Formula  Space group  Case  Method  Remark  Highest-frequency Γ mode without LO–TO splitting [1/cm]  experiment
TaTi₂W₃  Amm2, #38  -  PET-OMAD-S (machine-learned potential)  without LO-TO splitting  252  -
OSn  P6₃mc, #186  -  LDA  without LO-TO splitting  537  -
β-cristobalite O₂Si  I-42d, #122  (110) in-plane biaxial strain of +4.5%, no out-of-plane cell relaxation  r²SCAN  without LO-TO splitting  1152  unstrained O2Si (rutile (stishovite), P42/mnm): highest zone-centre phonon = 967 cm⁻¹ (Raman scattering)
Ba₂CuFO₂  R-3m, #166  (0001)-plane biaxial strain: -1%  GGA-PBEsol  without LO-TO splitting  646  -
Al2InGaPSb3  Amm2  -  PET-MAD-S 1.6 (machine-learned potential)  without LO-TO splitting  349  -
La4Rh4PbSi3  I4mm  -  r²SCAN  without LO-TO splitting  315  -
TaZnGe2  P4/mmm  -  GGA-PBEsol  without LO-TO splitting  223  -
15R-CSi  -  +0.8% uniaxial deformation along [11-20]  Tersoff (force field)  without LO-TO splitting  971  unstrained CSi (15R, R3m): highest zone-centre phonon = 965 cm⁻¹ (Raman)
Nb₂Ni₂Y  I4/mmm, #139  -  GGA-PBEsol  without LO-TO splitting  260  -
CsHgLiS₂  I-4m2, #119  -  PET-MAD-S 1.6 (machine-learned potential)  without LO-TO splitting  287  -
ordered Al₀.₂₅Sc₀.₂₅In₀.₅N  I4/mmm, #139  pressure: 8 GPa  HSE06  without LO-TO splitting  652  -
K2MgZrS4  P2/m  -  HSE06  without LO-TO splitting  328  -
GaSiTi  Cmcm, #63  (001)-plane biaxial strain: -1.2%  r²SCAN  without LO-TO splitting  404  -
ordered In₀.₅Al₁.₅O₃  R-3, #148  -  r²SCAN  without LO-TO splitting  731  -
BiMg₂O₆Sb  R-3, #148  -  GGA-PBEsol  without LO-TO splitting  679  -
InV₃  Pm-3n, #223  -  BEEF-vdW  without LO-TO splitting  241  -
Al₂InP₃  P3m1, #156  pressure: 3 GPa  r²SCAN  without LO-TO splitting  463  -
Cu₂MgSn₂  C2/m, #12  -  r²SCAN  without LO-TO splitting  216  -
TiTaInC  P63mc  -  PET-OMat-S (machine-learned potential)  without LO-TO splitting  655  -
CaCu₂O₄Si  I-42m, #121  -  HSEsol  without LO-TO splitting  902  -
C₂SiZr  P3m1, #156  pressure: 7.5 GPa  r²SCAN  without LO-TO splitting  822  -
B₄Mo₃  Immm, #71  -  GGA-PBEsol  without LO-TO splitting  785  -
Cd₃Hg₃S₂Se₄  P3m1, #156  -  Stillinger-Weber (force field)  without LO-TO splitting  359  -
BrFILa  R3m, #160  -  HSE06+D3  without LO-TO splitting  280  -